DFT results

Compound; Symmetry; System; Functional; Remark; Result; measured
cubic InS; Fm-3m, No. 225; -; GGA-PBEsol; -; "calculated density 5.590 g/cm3; average nearest-neighbor distance 2.794 angstrom; lattice constant a 5.588 angstrom; average distance from the In site to its 6 nearest neighbors 2.794 angstrom"; InS (Pnnm): density 5.18 g/cm³
LiF2H; R-3m; -; GGA-PBE; -; "minimum optical phonon frequency ω_min at the Γ point (imaginary modes negative) 148.8 cm^-1; direction-averaged optical dielectric constant 1.893; orientationally averaged refractive index in the long-wavelength limit 1.376; extraordinary minus ordinary refractive index 0.100"; refractive index 1.319 (at 589 nm, middle principal value)
rhombohedral In4GaPAs4; R3m, No. 160; uniaxial strain ∥ [0001]: -2.4%; GGA-PBEsol; -; average Poisson strain 0.600 %; -
SrAgSF; P4/nmm; -2.4% uniaxial strain along [001]; PBEsol+D3(BJ); -; average volume per atom 17 Å3/atom; -
Mn2Cu3ZnF12; Cmmm; -; r²SCAN; -; maximum atom-resolved spin moment 4.610 Bohr magnetons; -
monoclinic In2GaAl3N6; Cm, No. 8; uniaxial strain ∥ [010]: -1.6%; GGA-PBEsol; -; conduction-band effective mass 0.19 m0; -
AsTaF8; Cmmm; at 1 GPa; PBE+D3(BJ); doubtful; hole eff. mass (directional harmonic avg.) 2.484 m0; -
Ge7Si; P3m1; -; r²SCAN; -; average volume per atom 23 Å3/atom; -
InGaTe2; P4/mmm; -; PBEsol+D3(BJ); -; compression modulus 60 GPa; -
rhombohedral YScO3; R-3c, No. 167; -; GGA-PBE; -; conduction-band effective mass 0.67 m0; -
monoclinic Ni8SiGe7; Pm, No. 6; +2.4% biaxial strain parallel to (001); LDA; -; calculated bandgap 0.0 eV; -
trigonal HfZrSnTe6; P3m1, No. 156; -; PBE+D3(BJ); -; electronic DOS in a window of about ±0.2 eV centered on the Fermi energy 0.347 states/eV per atom; -
monoclinic Ti2TaCo3; Cm, No. 8; -; LDA; -; electronic DOS in a window of about ±0.4 eV centered on the Fermi energy 1.014 states/eV per atom; -
InSb; -; -; GGA-PBE; -; average volume per atom 36 Å3/atom; volume 33.98 Å³/atom (diffraction)
monoclinic Co4NiSi10; C2/m, No. 12; -; PET-OMat-S (machine-learned potential); -; ΔE_f -0.4 eV per atom; -
tetragonal RuPt; P4/mmm, No. 123; (001) in-plane biaxial strain of +1.6%, no out-of-plane cell relaxation; GGA-PBEsol; without LO-TO splitting; top zone-centre optical mode 194 cm^-1; -
tetragonal Fe2Pt2Co3; I4/mmm, No. 139; -1.5% biaxial strain parallel to (100); GGA-PBE; -; "c 24.84 angstrom; calculated density 12.86 g/cm3; average nearest-neighbor distance 2.530 angstrom; minimum distance from Fe to its nearest neighbors 2.581 angstrom; longest center-to-vertex distance in the Fe coordination polyhedron 2.694 angstrom; strain component in the direction normal to (100) 1.316 %"; -
trigonal Ge5Si; P-3m1, No. 164; -3% biaxial strain parallel to (0001); r2SCANh; -; calculated bandgap 0.6 eV; -
L10 NiMn; P4/mmm, No. 123; -; GGA-PBE; -; average volume per atom 12 Å3/atom; volume 11.89 Å³/atom (diffraction)
CuPt-ordered Ga2PAs; R3m; +0.8% uniaxial strain along [0001]; GGA-PBE; -; average Poisson strain -0.129 %; -
CrF2; P21/c; +1.5% uniaxial strain along [100]; GGA-PBEsol; -; conduction-band effective mass 2.58 m0; -
Ni2Ge; P63/mmc; on the lattice of Pd2Ge; LDA; -; magnetic moment per atom 0.0 μB/atom; -
trigonal Ga4Al2P3As3; P3m1, No. 156; uniaxial strain ∥ [11-20]: -1%; GFN1-xTB (tight binding); -; "energy relative to the unstrained structure 0.615 meV atom⁻¹; uniaxial stress σ (positive in tension) -0.913 GPa"; -
orthorhombic MnSiN2; Pna21, No. 33; spins antiparallel between neighbouring (001) planes; vdW-DF-cx; -; maximum atom-resolved spin moment 4.161 Bohr magnetons; -
HfZrN2; P4/mmm; +1.6% biaxial strain in the (001) plane, other dimensions held; PET-MAD-S 1.6 (machine-learned potential); without LO-TO splitting; top zone-centre optical mode 487 cm^-1; -
antiperovskite Ni3ZnN; -; -; GGA-PBE; -; "lattice constant a 3.768 angstrom; calculated density 7.931 g/cm3; average nearest-neighbor distance 2.040 angstrom"; a = 3.765 Å (298 K, powder X-ray diffraction)
trigonal Au3In; P-3m1, No. 164; -; rSCAN; -; calculated bandgap 0.0 eV; -
trigonal V2HfCN2; P3m1, No. 156; -; SevenNet-l3i5 (machine-learned potential); -; minimum optical phonon frequency ω_min at the Γ point (imaginary modes negative) -212.8 cm^-1; -
orthorhombic TaCuIrCo; Pmmm, No. 47; -; GGA-PBE; -; ⟨v_F⟩ 4.312 10⁵ m/s; -
orthorhombic TaVO5; Pmn21, No. 31; +0.8% biaxial strain parallel to (010); PBE0+D3(BJ); -; calculated min. direct gap 4.048 eV; -
rhombohedral YSc2GaN4; R-3m, No. 166; R-3m-type order, 20% pairs of dissimilar atoms; SevenNet-l3i5 (machine-learned potential); -; ΔE_f -1.4 eV per atom; -
hcp Ni; P63/mmc; +1.6% uniaxial strain along [1-100], other dimensions held; MEAM (force field); -; "energy relative to the unstrained structure 2.782 meV atom⁻¹; uniaxial stress σ (positive in tension) 4.983 GPa"; -